Computed values

Q: What does WC give for a two-dimensional crystal of ordered Sn<sub>0.5</sub>Ge<sub>0.5</sub>SSe?
A: The calculated band gap is 0.21 eV.

Task: estimate the GW (G0W0 from PBE) result for Sn<sub>2</sub>PbZrO<sub>6</sub> (Fm-3m, No. 225).
Answer: calculated band gap 2.24 eV

Task: estimate the WC result for NaTi<sub>2</sub>CAs (P4mm, No. 99) (-3.6% uniaxial deformation along [100]).
Answer: calculated band gap 0.00 eV

Q: What does HSE06@PBE give for ordered Ga<sub>1.5</sub>Al<sub>0.5</sub>O<sub>3</sub> (R3, No. 146)?
A: The calculated band gap is 5.07 eV.
When Ga1.5Al0.5O3 (alloy, monoclinic beta, C2/m) is measured, the band gap is 5.15 eV (film, XPS energy loss onset).

Task: estimate the DFT-PBE result for a two-dimensional crystal of WPt<sub>2</sub>O<sub>6</sub>.
Answer: calculated band gap 0.00 eV

Q: What does DFT-PBE give for ordered NiGa<sub>0.5</sub>Al<sub>1.5</sub> (Pmmm, No. 47) (at a pressure of 3 GPa)?
A: The calculated band gap is 0.00 eV.

Task: estimate the WC result for MnSnBi (Fmmm, No. 69) (biaxial ε<sub>∥</sub> = -1.5%, (010) plane).
Answer: calculated band gap 0.00 eV

Q: What does DFT-r2SCAN give for CsCNS (Pnma, No. 62) (+1% biaxial strain in (001), no Poisson relaxation)?
A: The calculated band gap is 4.65 eV.

Task: estimate the r2SCAN+D3(BJ) result for TaPI (P-6m2, No. 187) (shear strain of +3% between the [11-20] and [1-100] directions).
Answer: calculated band gap 0.00 eV

Q: What does GW (G0W0 from PBE) give for BaCdAsF (P4/nmm, No. 129) (+3% uniaxial deformation along [001])?
A: The calculated band gap is 1.70 eV.

Task: estimate the DFT-r2SCAN result for GeSi2O6 (C222).
Answer: calculated band gap 5.36 eV

Task: estimate the DFT (LDA) result for La<sub>5</sub>Sb<sub>3</sub> (P6<sub>3</sub>/mcm, No. 193).
Answer: calculated band gap 0.00 eV

Q: What does DFT-HSE06 give for BiSbS<sub>3</sub> (C2/m, No. 12)?
A: The calculated band gap is 1.04 eV.

Task: estimate the DFT-HSE06 result for argutite (germania).
Answer: calculated band gap 3.30 eV
As measured, it has a band gap of 4.68 eV (rutile).

Q: What does HSE06@PBE give for Sn3GeO8 (C2/m) (+4.5% biaxial strain in the (010) plane)?
A: The calculated band gap is 2.36 eV.

Task: estimate the DFT-PBE result for LaYLu<sub>2</sub>O<sub>6</sub> (Pm, No. 6) (-1% uniaxial deformation along [100]).
Answer: calculated band gap 3.54 eV

Q: What does DFT-PBE give for ordered Hf<sub>0.25</sub>Ti<sub>0.5</sub>Zr<sub>0.25</sub>O<sub>2</sub> (Pmm2, No. 25) (shear strain of +1.8% between the [010] and [001] directions)?
A: The calculated band gap is 2.06 eV.

Task: estimate the GLLB-SC result for BaPbZr<sub>2</sub>O<sub>6</sub> (P4/mmm, No. 123).
Answer: calculated band gap 6.18 eV

Task: estimate the DFT-PBE result for a two-dimensional crystal of Hf<sub>2</sub>TiSnS<sub>8</sub> (in-plane uniaxial ε = +0.5%, ⊥ shortest lattice translation).
Answer: calculated band gap 0.70 eV

Q: What does MS2 give for rock-salt yttrium nitride?
A: The calculated band gap is 0.41 eV.
As measured, it has a band gap of 1.5 eV.

Q: What does HSE06@PBE give for ordered ZrS<sub>0.5</sub>Se<sub>1.5</sub> (P-3m1, No. 164) (P-3m1 atomic arrangement with 12% mixed pairs)?
A: The calculated band gap is 0.91 eV.

Task: estimate the DFT-PBEsol result for Mg4CuO5 (I4/mmm) (-1% biaxial strain in the (001) plane).
Answer: calculated band gap 0.00 eV

Task: estimate the B3LYP result for B<sub>2</sub>NP (R3m, No. 160).
Answer: calculated band gap 1.92 eV

Task: estimate the rev-vdW-DF2 result for ZnPbO<sub>2</sub> (P4mm, No. 99).
Answer: calculated band gap 0.77 eV

Task: estimate the DFT-HSE06 result for ordered In<sub>0.5</sub>Ga<sub>0.5</sub>P<sub>0.75</sub>Sb<sub>0.25</sub> (Amm2, No. 38) (keeping the In<sub>2</sub>Ga<sub>2</sub>As<sub>3</sub>Sb lattice).
Answer: calculated band gap 0.00 eV

Task: estimate the DFT-PBE result for Ru<sub>2</sub>Au<sub>2</sub>CdGe (P-6m2, No. 187).
Answer: calculated band gap 0.00 eV

Q: What does DFT-PBEsol give for Ag<sub>2</sub>Nb<sub>3</sub>S<sub>6</sub>Te (Amm2, No. 38) (biaxial ε<sub>∥</sub> = +3%, (001) plane)?
A: The calculated band gap is 0.00 eV.

Q: What does GW (G0W0 from PBE) give for rock-salt MgSe (Fm-3m)?
A: The calculated band gap is 2.95 eV.
Experiment gives MgSe (zinc blende, F-43m) a band gap of 4.05 eV (300 K).

Task: estimate the DFT-r2SCAN result for a two-dimensional crystal of cadmium bromide.
Answer: calculated band gap 3.67 eV

Task: estimate the DFT-PBEsol result for Cu2O (Pn-3m) (+3% uniaxial strain along [111]).
Answer: calculated band gap 0.49 eV
Experiment gives unstrained Cu2O (cuprite, Pn-3m) a band gap of 2.06 eV.

Q: What does GW (G0W0 from PBE) give for rhombohedral germanium selenide (R3m, No. 160)?
A: The calculated band gap is 0.58 eV.
When GeSe (Pnma) is measured, the band gap is 1.0 eV (single crystal, optical absorption).

Task: estimate the GW (G0W0 from PBE) result for GaAl<sub>2</sub>N<sub>3</sub> (Immm, No. 71) (biaxial ε<sub>∥</sub> = +2%, (001) plane).
Answer: calculated band gap 3.50 eV
In the lab, GaAl2N3 (alloy, P63mc) shows a band gap of 4.87 eV (film, optical transmittance and reflectance).